Simulation summary

tetragonal EuNi4Sb2 (P42/mnm, No. 136) by MACE-MPA-0 (machine-learned potential) -> volume per atom 17.0 Å³ per atom
monoclinic PbCuSbTe3 (P21/m, No. 11) by SG4 -> volume per atom 28.5 Å³ per atom
orthorhombic Pt3Ag (Pmm2, No. 25) by PBEsol -> volume per atom 15.4 Å³ per atom; vs experiment: Pt3Ag (Pm-3m): volume = 14.83 Å³/atom (diffraction)
orthorhombic BaCuZn2 (Cmcm, No. 63), -0.75% uniaxial strain along [100] by PET-OMat-S (machine-learned potential) -> volume per atom 23.2 Å³ per atom
Zr4Pd3Au (Pm) by HSE06 -> volume per atom 19.3 Å³ per atom
tetragonal WAl8 (I4/mmm, No. 139), -1% biaxial strain in the (001) plane by r2SCAN -> volume per atom 15.4 Å³ per atom
Cd3HgZn4Se8 (R3m), at 1.5 GPa by r2SCAN -> volume per atom 25.2 Å³ per atom
tetragonal LaMnSiN (P4/nmm, No. 129), spins ferromagnetic by PBEsol -> volume per atom 15.2 Å³ per atom
Ni2CuTi5 (Imm2) by HSE03 -> volume per atom 14.3 Å³ per atom
orthorhombic ordered Zr5Cu2In0.5Ga0.5 (Cmmm, No. 65), at 15 GPa by MACE-MPA-0 (machine-learned potential) -> volume per atom 17.4 Å³ per atom
Al7PSb6 (I-4m2) by PBEsol -> volume per atom 27.9 Å³ per atom
rhombohedral CdScPS (R3m, No. 160) by B3LYP -> volume per atom 26.6 Å³ per atom